Calculated properties

When tetragonal AuNiCaSi2 (#119) is calculated with MS-B86bl, the theoretical band gap is 0.00 eV.
When tetragonal TaSb2 (#139) (on the lattice of HfSb2) is calculated with PBEsol, the density of states within about 0.2 eV of the Fermi level is 0.542 states/eV per atom, the Drude plasma energy (mean over directions) is 6.519 eV, the Drude plasma energy (in the basal plane) is 6.487 eV, the Drude plasma energy (along c) is 6.584 eV, the resistivity times mean free path, ρλ (mean over directions) is 10.19 10⁻¹⁶ Ω m² and the resistivity times mean free path, ρλ (in the basal plane) is 10.23 10⁻¹⁶ Ω m².
We ran HISS on tetragonal Sn5SSe3Te (#107) and found that its electron effective mass is 0.17 electron masses.
We ran PBEsol on Al4As3Sb (R3m) and found that its electron effective mass is 0.32 electron masses.
We ran r2SCAN on orthorhombic TaB (#63) (+0.75% uniaxial strain along [001]) and found that its density of states within about 0.2 eV of the Fermi level is 0.199 states/eV per atom, its mean Fermi velocity is 6.753 10⁵ m/s, its energy relative to the unstrained cell is 0.922 meV/atom and its uniaxial stress, positive in tension is 3.731 GPa.
When tetragonal Al6MoZr (#123) is calculated with HSE06, the volume is 16.0 Å³ per atom.
When cassiterite (SnO2) (-1% biaxial strain in the (100) plane) is calculated with LC-ωPBE, the theoretical smallest direct gap is 8.568 eV. Experiment gives unstrained SnO2 (rutile, P42/mnm) a band gap of 3.5 eV.
We ran PBEsol on MgLiCuSnS4 (I-4) (+3% biaxial strain in the (001) plane) and found that its volume is 21.3 Å³ per atom.
When tetragonal Ge (#136) is calculated with LDA, the longitudinal speed of sound in a polycrystal is 4.767 km/s, the transverse speed of sound in a polycrystal is 2.741 km/s and the elastic Debye temperature is 309.2 K. Experiment gives Ge (Fd-3m) a longitudinal speed of sound of 5400 m/s (low frequency) and a transverse speed of sound of 3.18 km/s (298 K, quasi-isotropic). Experiment gives Ge (diamond type, Fd-3m) a Debye temperature of 360 K.
We ran r2SCAN+rVV10 on 2H-WSe2 (#194) (+3% shear strain between [11-20] and [0001]) and found that its theoretical smallest direct gap is 1.711 eV. Experiment gives unstrained WSe2 (2H, P63/mmc) a smallest direct gap of 1.73 eV.
We ran HSE06 on monoclinic In3MgBa2 (#8) (at 1 GPa) and found that its volume is 32.1 Å³ per atom.
When hexagonal SrCsCO3F (#187) is calculated with HSEsol, the theoretical smallest direct gap is 5.908 eV.
We ran PBEsol on LiNbO3-type SnZnO3 (#161) (+2.25% uniaxial strain along [0001], other dimensions held) and found that its theoretical smallest direct gap is 1.086 eV. Experimentally, unstrained SnZnO3 (R3c) has a band gap of 3.4 eV.
When monoclinic LaAcCs2SeS3 (#6) is calculated with PBEsol (remark: doubtful), the electron effective mass is 0.55 electron masses.
When VMoSi4 (C2/m) is calculated with HSE06, the volume is 12.9 Å³ per atom.
We ran r2SCAN on monoclinic Ca2Ba2SiGeS8 (#6) and found that its theoretical band gap is 2.96 eV.
When hexagonal CuAuCa2P2 (#187) (-0.5% biaxial strain in the (10-10) plane) is calculated with r2SCAN, the density of states within about 0.2 eV of the Fermi level is 0.172 states/eV per atom, the energy relative to the unstrained cell is 0.423 meV/atom and the mean in-plane stress, positive in tension is -0.716 GPa.
When CsRbK2CuAs2 (R3m) is calculated with MACE-MPA-0 (machine-learned potential), the formation energy is -0.36 eV per atom.
We ran HSE06 on tetragonal NbAlCa2O6 (#87) (remark: without LO-TO splitting) and found that its highest zone-center phonon is 873 cm⁻¹.
We ran r2SCAN on frankdicksonite (BaF2) (started as C2/m) and found that its volume is 19.7 Å³ per atom. In experiments on it, the volume is 19.86 Å³/atom (diffraction).
When tetragonal Pt2Ta5Ti (#115) is calculated with PBEsol, the lowest optical phonon at the zone centre (negative if imaginary) is 77.30 cm⁻¹, the resistivity from phonons at 300 K (in the basal plane) is 112.0 μΩ cm, the resistivity from phonons at 300 K (along c) is 105.0 μΩ cm, the electron-phonon coupling constant λ is 0.817 and the electrons' mean free path at 300 K is 2.882 nm.
We ran HISS on hexagonal Ru3ZrSi2 (#191) (remark: without LO-TO splitting) and found that its highest zone-center phonon is 501 cm⁻¹.
We ran SCAN+rVV10 on InGeGaTe3 (I4mm) and found that its volume is 27.3 Å³ per atom.
We ran r2SCAN on tetragonal WTiHfN3 (#107) and found that its theoretical band gap is 0.00 eV.
When trigonal InGeCrF6 (#143) (-0.75% uniaxial strain along [11-20]) is calculated with r2SCAN+rVV10, the magnetic moment is 0.33 μB per atom.
We ran r2SCAN on tetragonal InZr8 (#139) and found that its density is 6.772 g/cm³, its mean distance to the nearest neighbour is 3.164 Å, its lattice constant a is 9.755 Å, its lattice constant c is 4.353 Å and its mean distance from the Zr site to its 12 nearest neighbours is 3.195 Å.
When tetragonal FeTa5 (#123) (+2.4% biaxial strain in the (100) plane) is calculated with r2SCAN, the lattice constant c is 10.09 Å, the density is 15.44 g/cm³, the mean distance to the nearest neighbour is 2.793 Å, the shortest distance from Ta to its first shell of neighbours is 2.725 Å, the longest distance from Ta to its first shell of neighbours is 3.530 Å and the strain normal to the (100) plane is -2.605 %.
When orthorhombic Ge3Sn3C2 (#25) is calculated with HISS (remark: without LO-TO splitting), the highest zone-center phonon is 760 cm⁻¹.
When Sc6Al2CN (Fm-3m) is calculated with PET-OMAD-S (machine-learned potential), the lowest optical phonon at the zone centre (negative if imaginary) is 97.76 cm⁻¹.
When Ga3BN2P2 (P-4m2) is calculated with vdW-DF-cx, the hole mass (harmonic mean over directions) is 0.255 m_e.
When Mg2HgI6 (C2/m) is calculated with rVV10 (remark: without LO-TO splitting), the highest zone-center phonon is 223 cm⁻¹.
We ran r2SCAN on ε-Ag3Sn (Pmmn) (+2% biaxial strain in the (001) plane, other dimensions held) and found that its lowest optical phonon at the zone centre (negative if imaginary) is 57.48 cm⁻¹.